Experimentally, Sn3N4 (γ, spinel, Fd-3m) has a shear modulus of 64 GPa (nanoindentation). PET-OMat-S (machine-learned potential) gives β-tritin tetranitride a shear modulus (Hill average) of 29.67 GPa, a Young's modulus (Hill average) of 81.65 GPa, an elastic constant C11 of 148.2 GPa, an elastic constant C12 of 99.36 GPa, an elastic constant C13 of 64.47 GPa and an elastic constant C33 of 240.3 GPa.
MACE-MPA-0 (machine-learned potential) gives TaSnSi₈C₁₀ (Pm) a shear modulus (Hill average) of 106.9 GPa, a Young's modulus (Hill average) of 269.8 GPa, a highest zone-centre vibration of the computed cell of 819.8 cm⁻¹ and an energy of mixing from SnSi4C5 and TaSi4C5 in the R3m structure of 6.815 meV/atom.
PET-OMat-S (machine-learned potential) gives Al4PN3 (P-43m) a shear modulus (Hill average) of 82.82 GPa, a Young's modulus (Hill average) of 210.8 GPa, a highest zone-centre vibration of the computed cell of 562.6 cm⁻¹, an energy of mixing from AlN and AlP in the F-43m structure of 271.3 meV/atom, a Poisson's ratio (Hill average) of 0.273 and a Vickers hardness (empirical estimate) of 12.51 GPa.
PET-OMAD-S (machine-learned potential) predicts that Te3Se5 (Pm-3m) has a shear modulus (Hill average) of 19.76 GPa, a Young's modulus (Hill average) of 54.16 GPa, an elastic constant C11 of 131.2 GPa, an elastic constant C12 of 39.09 GPa, an elastic constant C44 of 10.28 GPa and a highest zone-centre vibration of the computed cell of 184.2 cm⁻¹.
PET-OMat-S (machine-learned potential) predicts that ordered Ge₂Sn₀.₅Si₀.₅N₄ (R3m) has a shear modulus (Hill average) of 153.7 GPa, a Young's modulus (Hill average) of 370.2 GPa, an elastic constant C11 of 441.7 GPa, an elastic constant C12 of 113.1 GPa, an elastic constant C13 of 78.00 GPa and an elastic constant C33 of 456.1 GPa.
PET-MAD-S 1.6 (machine-learned potential) predicts that iridium sesquiselenide (Pbcn) has a shear modulus (Hill average) of 83.58 GPa, a Young's modulus (Hill average) of 213.1 GPa and a Poisson's ratio (Hill average) of 0.275.
LDA gives Pb2TiSnO6 (Fm-3m) a shear modulus (Hill average) of 66.61 GPa, a Young's modulus (Hill average) of 179.2 GPa, an elastic constant C11 of 329.0 GPa, an elastic constant C12 of 123.9 GPa, an elastic constant C44 of 49.56 GPa and a highest zone-centre vibration of the computed cell of 828.3 cm⁻¹.
Experimentally, BaTiO3 (Pm-3m) has a Young's modulus of 120 GPa (cubic, ceramic, above Tc). Experimentally, BaTiO3 (P4mm) has a Poisson's ratio of 0.31 (ceramic, density 5.5 g/cm3), a longitudinal speed of sound of 5.65 km/s (293 K, sample density 5.5 g/cm3) and a transverse speed of sound of 3.16 km/s (ceramic, poled, 90° cut to poling axis). Experimentally, BaTiO3 (tetragonal, P4mm) has a shear modulus of 67 GPa (293 K, polycrystal average from single-crystal data). LDA gives cubic perovskite barium titanium oxide a shear modulus (Hill average) of 127.5 GPa, a Young's modulus (Hill average) of 313.7 GPa, a Poisson's ratio (Hill average) of 0.230, a longitudinal speed of sound in a polycrystal of 7.599 km/s, a transverse speed of sound in a polycrystal of 4.499 km/s and an elastic Debye temperature of 642.9 K.
SevenNet-0 (machine-learned potential) predicts that ordered Ba₁.₅Sr₀.₅In₂O₅ (P1) has a shear modulus (Hill average) of 38.63 GPa, a Young's modulus (Hill average) of 101.8 GPa, a highest zone-centre vibration of the computed cell of 584.2 cm⁻¹, an energy of mixing from Ba2In2O5 and Sr2In2O5 in the Ima2 structure of 2.257 meV/atom, a Poisson's ratio (Hill average) of 0.317 and a longitudinal speed of sound in a polycrystal of 4.923 km/s.
PET-OMAD-S (machine-learned potential) gives Al4PSb2As (Pmm2) a shear modulus (Hill average) of 32.45 GPa, a Young's modulus (Hill average) of 82.69 GPa, a highest zone-centre vibration of the computed cell of 384.1 cm⁻¹, an energy of mixing from Al4PAs3 and Al4PSb3 in the Pmm2 structure of 20.23 meV/atom, a Poisson's ratio (Hill average) of 0.274 and a Vickers hardness (empirical estimate) of 4.901 GPa.
PET-OMAD-S (machine-learned potential) predicts that Si3Ge2Sn (Imm2) has a shear modulus (Hill average) of 35.80 GPa, a Young's modulus (Hill average) of 91.62 GPa, a Poisson's ratio (Hill average) of 0.280, a Vickers hardness (empirical estimate) of 5.405 GPa, a longitudinal speed of sound in a polycrystal of 5.288 km/s and a transverse speed of sound in a polycrystal of 2.924 km/s.
PBE+D3(BJ) predicts that GaAlP2 (R3m) has a shear modulus (Hill average) of 50.69 GPa, a Young's modulus (Hill average) of 127.2 GPa, an elastic constant C11 of 164.9 GPa, an elastic constant C12 of 52.44 GPa, an elastic constant C13 of 43.55 GPa and an elastic constant C33 of 169.4 GPa.
PET-OMat-S (machine-learned potential) gives Pb2MoWO8 (I-4) a shear modulus (Hill average) of 22.87 GPa, a Young's modulus (Hill average) of 61.49 GPa, a highest zone-centre vibration of the computed cell of 853.4 cm⁻¹, an energy of mixing from PbWO4 and PbMoO4 in the I41/a structure of 0.491 meV/atom, a Poisson's ratio (Hill average) of 0.345 and a longitudinal speed of sound in a polycrystal of 3.641 km/s.
PBE gives SnPbSe₂ (P4/mmm) (remark: doubtful) a shear modulus (Hill average) of 27.54 GPa, a Young's modulus (Hill average) of 69.45 GPa, a Poisson's ratio (Hill average) of 0.261, a longitudinal speed of sound in a polycrystal of 3.495 km/s, a transverse speed of sound in a polycrystal of 1.988 km/s and an elastic Debye temperature of 214.6 K.
MACE-MPA-0+D3(BJ) (machine-learned potential) predicts that In₉Ga₃Se₉Te₂S (P31m) has a shear modulus (Hill average) of 14.06 GPa, a Young's modulus (Hill average) of 35.87 GPa, a highest zone-centre vibration of the computed cell of 280.4 cm⁻¹ and an energy of mixing from In3GaSe3S and In3GaSe3Te in the P3m1 structure of -2.275 meV/atom.
MACE-MPA-0 (machine-learned potential) predicts that Ag3In2BiO6 (C2/m) has a shear modulus (Hill average) of 26.49 GPa, a Young's modulus (Hill average) of 72.53 GPa, a highest zone-centre vibration of the computed cell of 503.9 cm⁻¹, an energy of mixing from AgInO2 and AgBiO2 in the R-3m structure of 4.358 meV/atom, a Poisson's ratio (Hill average) of 0.369 and a longitudinal speed of sound in a polycrystal of 4.212 km/s.
PBEsol predicts that ordered Zn₀.₅Cd₀.₅In₂O₄ (F-43m) has a shear modulus (Hill average) of 50.54 GPa, a Young's modulus (Hill average) of 135.8 GPa, a highest zone-centre vibration of the computed cell of 615.1 cm⁻¹, an energy of mixing from CdIn2O4 and ZnIn2O4 in the Fd-3m structure of 10.52 meV/atom, a Poisson's ratio (Hill average) of 0.343 and a longitudinal speed of sound in a polycrystal of 5.584 km/s.
SevenNet-0 (machine-learned potential) predicts that ScTaMnCo (P4mm) has a shear modulus (Hill average) of 28.92 GPa, a Young's modulus (Hill average) of 82.39 GPa, an elastic constant C11 of 237.2 GPa, an elastic constant C12 of 159.5 GPa, an elastic constant C13 of 156.7 GPa and an elastic constant C33 of 223.1 GPa.
LDA predicts that ordered InP₀.₈As₀.₂ (R3m) has a shear modulus (Hill average) of 32.53 GPa, a Young's modulus (Hill average) of 84.27 GPa, an elastic constant C11 of 119.2 GPa and an elastic constant C12 of 46.77 GPa.
PET-MAD-S 1.6 (machine-learned potential) gives Ba₄H₃FCl₄ (I-42m) a shear modulus (Hill average) of 19.38 GPa, a Young's modulus (Hill average) of 49.53 GPa, a highest zone-centre vibration of the computed cell of 909.6 cm⁻¹, an energy of mixing from BaFCl and BaHCl in the P4/nmm structure of -1.699 meV/atom, a Poisson's ratio (Hill average) of 0.278 and a longitudinal speed of sound in a polycrystal of 3.856 km/s.
PET-OMAD-S (machine-learned potential) gives Mg₂AsI (R3m) a shear modulus (Hill average) of 9.29 GPa, a Young's modulus (Hill average) of 24.63 GPa, an elastic constant C11 of 56.12 GPa, an elastic constant C12 of 31.63 GPa, an elastic constant C13 of 8.50 GPa and an elastic constant C33 of 27.37 GPa.
PET-OMat-S (machine-learned potential) gives ordered Na₀.₅Li₀.₅YS₂ (C2/m) a shear modulus (Hill average) of 27.86 GPa, a Young's modulus (Hill average) of 69.42 GPa and a Poisson's ratio (Hill average) of 0.246.
In the lab, MnFeNi (alloy, Fm-3m) shows a shear modulus of 76.1 GPa (293 K). MACE-MPA-0 (machine-learned potential) gives MnFeNi (I4mm) a shear modulus (Hill average) of 75.05 GPa, a Young's modulus (Hill average) of 184.2 GPa, an elastic constant C11 of 234.8 GPa, an elastic constant C12 of 9.89 GPa, an elastic constant C13 of 86.68 GPa and an elastic constant C33 of 177.2 GPa.
SevenNet-0 (machine-learned potential) gives Zr₆CN₅ (C2/m) a shear modulus (Hill average) of 109.2 GPa and a Young's modulus (Hill average) of 284.8 GPa.